First-principles data

| formula | space group | functional | remark | result | experiment |
|---|---|---|---|---|---|
| As₂BaCo₂O₈ | P3̄ | r²SCAN+U | - | maximum atomic magnetic moment μ_max 2.49 μ_B; net magnetization 0.00 T; ferromagnetic stabilization energy relative to the lowest competing magnetic order -2 meV per magnetic atom | As2BaCo2O8 (R-3): ordered moment = 2.5 μB (single crystal, for Co, 1.8 K, VSM) |
| MgCu4Sn-type MgNi₄Y | - | r2SCAN meta-GGA | the magnetic order is undecided | maximum atomic magnetic moment μ_max 0.16 μ_B; net magnetization 0.07 T; modulus of the electron spin polarization P(E_F) 26 %; ferromagnetic stabilization energy relative to the lowest competing magnetic order 1 meV per magnetic atom | - |